Computed values

| formula | symmetry | system | functional | remark | result | measured |
|---|---|---|---|---|---|---|
| MnAl4 | Im-3m | - | r2SCAN | - | mean atomic volume 17.9 Å3/atom | - |
| monoclinic PdPt3Pb4 | No. 11 | - | r2SCAN | - | magnetic moment 0.00 μ_B/atom | - |
| tetragonal HgCd3In8Se16 | No. 81 | - | r2SCAN+rVV10 | - | mean atomic volume 28.6 Å3/atom | - |
| orthorhombic Hf3ZrSi2 | No. 42 | - | r2SCAN | - | mass density 10.08 g/cm3; energy above the convex hull of competing phases 3 meV per atom; E_coh per atom 6.48 eV atom⁻¹; total density of states (TDOS) at E_F 0.40 per eV per atom | - |
| trigonal Y3O4 | No. 164 | - | r2SCAN+rVV10 | - | bulk modulus B 75 GPa | - |
| monoclinic SrTi3O7 | No. 15 | - | r2SCAN | - | formation energy per atom -3.35 eV atom⁻¹ | - |
| monoclinic CuHgBeAlTe4 | No. 7 | - | r2SCAN | - | calculated VBM–CBM gap 1.26 eV | - |
| tetragonal GeSi3 | No. 115 | - | HSE06 with spin-orbit coupling | - | calculated VBM–CBM gap 0.88 eV | - |
| orthorhombic SmBS3 | No. 33 | - | r2SCAN | - | mean atomic volume 19.9 Å3/atom | volume = 19.53 Å³/atom (298 K, diffraction) |
| trigonal Mg3Si2Se6 | No. 163 | (0001) slab | r2SCAN+rVV10 | - | E_surf 0.55 J m⁻² | - |
| monoclinic RbSr3Cu11FeO16 | No. 8 | (010) slab | r2SCAN | - | ionization potential (IP) 4.63 eV | - |
| Ba2Mg2Pd3Ag12 | R-3m | (01-12) surface | r2SCAN | - | E_surf 0.88 J m⁻² | - |
| orthorhombic TaCo4Ga3 | No. 59 | - | r2SCAN | - | G-modulus 93 GPa; Young's modulus 240 GPa | - |
| tetragonal NaCrAs | No. 129 | - | r2SCAN+rVV10 | - | mass density 4.30 g/cm3; energy above the convex hull of competing phases -3 meV per atom; E_coh per atom 3.07 eV atom⁻¹; total density of states (TDOS) at E_F 0.50 per eV per atom | - |
| rhombohedral KSn2Sb2 | No. 166 | - | r2SCAN+rVV10 | with most of the surface rearranged | Wulff-averaged surface energy 0.44 J m⁻²; fraction of the Wulff shape covered by the predominant {hkl} family 29 %; flatness of the equilibrium crystal shape 1; degree of elongation of the equilibrium particle shape 1.04; equilibrium crystal shape (ECS) sphericity Ψ 0.95; 5 nm particle formation energy -0.143 eV atom⁻¹ | - |
| Ca10(AsO4)6(O2) | P-3 | start: r²SCAN | GW (G₀W₀@r2SCAN) | - | calculated VBM–CBM gap 5.75 eV | - |
| tetragonal BaIr2GaAl | No. 129 | - | HSE06 | - | calculated VBM–CBM gap 0.00 eV | - |
| tetragonal La2MgNi2 | No. 127 | - | r2SCAN | - | formation energy per atom -0.25 eV atom⁻¹ | - |
| orthorhombic Li3PSe4 (lithium tetraselenophosphate) | No. 31 | - | r2SCAN | - | magnetic moment 0.00 μ_B/atom | - |
| cubic Y4Au3ZnPb4 | No. 215 | - | r2SCAN | - | magnetic moment 0.00 μ_B/atom | - |
| rhombohedral Al2Ti5N3 | No. 166 | (10-11) slab | r2SCAN | - | E_surf 2.05 J m⁻² | - |
| Pt3In2 | P63/mmc | (10-12) surface | r2SCAN | - | E_vac − E_F 4.85 eV | - |
| triclinic Ba2V2O7 (barium pyrovanadate) | No. 2 | - | r2SCAN | - | magnetic moment 0.00 μ_B/atom | - |
| tetragonal Cu2MgSnTe4 | No. 121 | H_{i} | r2SCAN+rVV10 | may include the filling of a band | binding energy of a single interstitial H atom -1.32 eV | - |